Calculated properties

| Compound | Symmetry | Case | Theory | Remark | Result | lab value |
|---|---|---|---|---|---|---|
| GdOs₂Si₂ | I4/mmm, #139 | - | MACE-MPA-0 (machine-learned potential) | - | average volume per atom 17.2 Å³/atom | - |
| Ti₃Pt₄ | I4/mmm, #139 | uniaxial strain ∥ [100]: -0.8% | r²SCAN+SOC | - | density of states N(E) averaged over approximately EF ± 0.2 eV 0.714 states/eV per atom | - |
| SrPd₃PtAg | R3m, #160 | - | r²SCAN+SOC | - | average volume per atom 18.4 Å³/atom | - |
| KSmSe₂ | R3̄m, #166 | at 1.5 gigapascals | r2SCAN meta-GGA | - | average volume per atom 29.6 Å³/atom | - |
| Al₂TeS₂ | Cc, #9 | - | DFT-LDA | - | ΔEf -0.89 eV per atom | - |
| CaBeAsH | P3m1, #156 | - | MACE-MPA-0 (machine-learned potential) | - | bulk modulus 68 GPa | - |
| Cs₂AgBiBr₆ | Fm3̄m, #225 | at 4 gigapascals | HSE03 | - | calculated VBM–CBM gap 1.76 eV | Cs2AgBiBr6 (Fm-3m) at ambient pressure: band gap = 2.02 eV |
| CdMgPt2Al | I-4m2 | - | DFT (PBEsol) | - | average volume per atom 17.7 Å³/atom | - |
| VTa3 | P4/mmm | on the lattice of VW3 | BLYP | - | calculated VBM–CBM gap 0.00 eV | - |
| MgRhPdGa | F4̄3m, #216 | - | PET-OMAD-S (machine-learned potential) | - | minimum optical phonon frequency ω_min at the Γ point (imaginary modes negative) 150.7 cm⁻¹ | - |
| In₃PSb₂ | Pmm2, #25 | - | r2SCAN meta-GGA | without LO-TO splitting | maximum zone-center phonon frequency (no LO-TO splitting) 305 cm⁻¹ | - |
| Mn₂FeZn | P4/mmm, #123 | - | WC | - | density of states N(E) averaged over approximately EF ± 0.2 eV 0.876 states/eV per atom; mean Fermi velocity ⟨vF⟩ 1.616 10⁵ m/s; spin polarization near the Fermi level 34.28 %; largest local magnetic moment (spin contribution) 2.307 Bohr magnetons | - |
| Ti₆WO₁₂ | R3̄, #148 | - | HSEsol | - | calculated VBM–CBM gap 0.00 eV | - |
| CoPdCu | Imm2 | - | DFT (PBEsol) | - | density 10.33 g/cm3; mean nearest-neighbour distance 2.551 Å; a-axis lattice constant 2.632 Å; unit-cell parameter b 3.593 Å; c-axis length 7.780 Å; average of the 12 shortest interatomic distances from the Pd site 2.594 Å | - |
| Mo₂GeSi₃ | P4mm, #99 | - | HSE06 hybrid DFT | - | average volume per atom 13.6 Å³/atom | - |
| ScIrSn | F4̄3m, #216 | - | vdW-DF3-opt1 | - | average volume per atom 20.9 Å³/atom | - |
| MgZnS₂ | R3̄m, #166 | - | r2SCAN meta-GGA | - | average volume per atom 22.8 Å³/atom | - |
| Ta2Nb2MoP5 | P-6m2 | - | HSE06 hybrid DFT | - | density of states N(E) averaged over approximately EF ± 0.2 eV 0.204 states/eV per atom | - |
| La₂Pd₂PBiO₂ | P4mm, #99 | at 10 gigapascals | r2SCAN meta-GGA | - | minimum optical phonon frequency ω_min at the Γ point (imaginary modes negative) 57.94 cm⁻¹ | - |
| CaGa₂Sb₂O₇ | R32, #155 | - | MACE-MPA-0 (machine-learned potential) | - | elastic stiffness coefficient c44 12.68 GPa; VRH Poisson's ratio 0.358; aggregate compressional wave velocity VP 4.170 km/s; transverse acoustic velocity vT in polycrystalline form 1.963 km/s; θD from elastic constants 257.9 K | - |
| Sc₂Pb | P6₃/mmc, #194 | using the Sc₂Sn cell parameters | r2SCAN meta-GGA | - | density of states N(E) averaged over approximately EF ± 0.2 eV 1.520 states/eV per atom | - |
| AgTlSnF₆ | P312, #149 | - | r2SCAN meta-GGA | - | mean high-frequency relative permittivity 2.387; orientationally averaged refractive index in the long-wavelength limit 1.545; birefringence Δn (ne − no) -0.029 | - |
| Ba4CuAuO4Cl2 | C2/m | - | HISS | - | transverse acoustic velocity vT in polycrystalline form 1.782 km/s; θD from elastic constants 203.0 K | - |
| Hf2GeS4Se2 | Cm | -1% uniaxial strain along [010] | r²SCAN+D3(BJ) | - | E_strained − E_unstrained 0.986 meV atom⁻¹; uniaxial tensile stress (negative in compression) -1.362 GPa | - |
| LaInAl₃ | I4mm, #107 | - | PET-MAD-S 1.6 (machine-learned potential) | - | bulk modulus 74 GPa | - |
| ZrAlSe | P4/nmm, #129 | - | DFT (PBEsol) | - | a-axis lattice constant 3.679 Å; c-axis length 8.535 Å; density 5.669 g/cm3; mean nearest-neighbour distance 2.698 Å | - |
| Pd₃TeS₂Se₃ | P3m1, #156 | - | rVV10 | - | average volume per atom 20.8 Å³/atom | - |
| MgZn₂O₃ | I4̄m2, #119 | -1% biaxial strain parallel to (001) | MS1 | - | E_strained − E_unstrained 0.778 meV atom⁻¹; mean in-plane stress (negative in compression) -1.015 GPa | - |
| MoPt2-type VNi₂ | - | - | WC | - | density of states N(E) averaged over approximately EF ± 0.2 eV 0.855 states/eV per atom; mean Fermi velocity ⟨vF⟩ 3.505 10⁵ m/s | - |
| MgGa2Se4 | P-42m | - | r²SCAN50 | - | calculated minimum vertical band gap 4.826 eV | MgGa2Se4 (defect chalcopyrite-like, tetragonal, I-4): band gap = 2.96 eV (powder, 300 K, UV-Vis-NIR diffuse reflectance) |
| SrCd2PbTeSe3 | Pm | - | HSE06 hybrid DFT | - | ΔEf -0.98 eV per atom | - |
| MoFe5 | C2/m | - | r2SCAN meta-GGA | doubtful | minimum optical phonon frequency ω_min at the Γ point (imaginary modes negative) 166.1 cm⁻¹ | - |